First-principles data

DFT (PBEsol) gives Y2Pt4PbGa (P-31m, #162) a volume of 19.4 Å³ per atom.
DFT (LDA) gives LaAg6Si2 (P4/mmm, #123) a volume of 17.5 Å³ per atom.
EAM (force field) predicts that TiNiCo2 (P4/mmm) (at 5 GPa) has a volume of 12.1 Å³ per atom.
DFT (r2SCAN) predicts that Sc2AlBN4 (Pm, #6) has a volume of 10.3 Å³ per atom.
SevenNet-l3i5 (machine-learned potential) gives Na2BrI (P4/mmm, #123) a volume of 31.4 Å³ per atom.
DFT (PBEsol) predicts that Ti2Co3NiAl10 (Amm2, #38) has a volume of 13.5 Å³ per atom.
DFT (r2SCAN) predicts that Zn4S2SeTe (Pm, #6) ((001) in-plane biaxial strain of -2.4%) has a volume of 21.9 Å³ per atom.
TPSS gives MgSn3N (Pm-3m, #221) a volume of 22.0 Å³ per atom.
PET-OMat-S+D3(BJ) (machine-learned potential) predicts that Be5STe4 (Imm2) has a volume of 20.0 Å³ per atom.
rVV10 predicts that C16H6N4O4 (P21, #4) (at 1.5 GPa) has a volume of 9.8 Å³ per atom. When C16H6N4O4 (P21) at ambient pressure is measured, the volume is 10.83 Å³/atom (100 K, diffraction).
SevenNet-0+D3(BJ) (machine-learned potential) predicts that SnGeSSe3 (P3m1) (+2.4% biaxial strain in the (0001) plane) has a volume of 24.0 Å³ per atom.
PET-OMat-S (machine-learned potential) gives Mg2Co2CuO5 (Amm2, #38) a volume of 10.7 Å³ per atom.
r2SCAN+SOC gives NbAu3 (Pmmn, #59) a volume of 17.3 Å³ per atom.
DFT (r2SCAN) gives HfW4Si3C8 (P3m1, #156) ((0001) in-plane biaxial strain of -1.5%) a volume of 12.0 Å³ per atom.
DFT (PBEsol) gives IrCo2NiAl4 (R-3m, #166) a volume of 12.0 Å³ per atom.
rev-vdW-DF2 predicts that S (P3221, #154) (+0.5% axial strain in the [0001] direction) (remark: doubtful: it relaxed to a cell whose proportions differ from the given one's by over 8%) has a volume of 23.8 Å³ per atom. When unstrained S (Fddd) is measured, the volume is 26.15 Å³/atom (293 K, diffraction).
PET-OMat-S+D3(BJ) (machine-learned potential) gives In2GaAl2N5 (I-4m2, #119) a volume of 12.6 Å³ per atom.
SevenNet-0 (machine-learned potential) predicts that BaTiRuO6 (P-31m) has a volume of 15.5 Å³ per atom.
SevenNet-0 (machine-learned potential) predicts that Ca2Zn7Al (P-4m2, #115) has a volume of 19.2 Å³ per atom.
hybrid DFT (HSE06) predicts that V4AuAlC2 (P-6m2, #187) has a volume of 11.9 Å³ per atom.
PBEsol+D3(BJ) predicts that HgCd5S4Te2 (P3m1, #156) has a volume of 26.7 Å³ per atom.
DFT (r2SCAN) gives K6AsBi (P-6m2, #187) ((10-10) in-plane biaxial strain of +0.5%) a volume of 41.5 Å³ per atom.
DFT (r2SCAN) predicts that Cu2C3S3 (P-1, #2) (at 9 GPa) has a volume of 12.4 Å³ per atom.
DFT (PBEsol) gives Mn2Ir (C2/m, #12) (at 3 GPa) a volume of 11.6 Å³ per atom.
DFT (r2SCAN) gives TiTe3 (P4/mmm) (+1% biaxial strain in the (110) plane) a volume of 29.4 Å³ per atom.
SevenNet-0 (machine-learned potential) gives Li2ThBi2 (P-3m1, #164) (at 2 GPa) a volume of 27.7 Å³ per atom.
DFT (PBEsol) predicts that MoCl3 (Pm-3m, #221) (at 0.5 GPa) has a volume of 26.1 Å³ per atom. When MoCl3 (C2/c) at ambient pressure is measured, the volume is 22.32 Å³/atom (diffraction).
PET-OMat-S (machine-learned potential) gives Cu3AgZn (C2/c, #15) a volume of 13.5 Å³ per atom.
hybrid DFT (HSE06) predicts that Y3Co7Pd2 (R-3m) (remark: doubtful) has a volume of 16.7 Å³ per atom.
PET-OMat-S (machine-learned potential) predicts that wurtzite CdO (-2% axial strain in the [11-20] direction) has a volume of 17.0 Å³ per atom. When unstrained CdO (Fm-3m) is measured, the volume is 12.94 Å³/atom (diffraction).
PET-MAD-S 1.6 (machine-learned potential) predicts that WGeO4 (Pnna) (+1% biaxial strain in the (001) plane) has a volume of 13.3 Å³ per atom.
DFT (LDA) predicts that KNbO3 (Pm-3m, #221) has a volume of 12.4 Å³ per atom. In the lab, KNbO3 (P4mm) shows a volume of 12.98 Å³/atom (diffraction).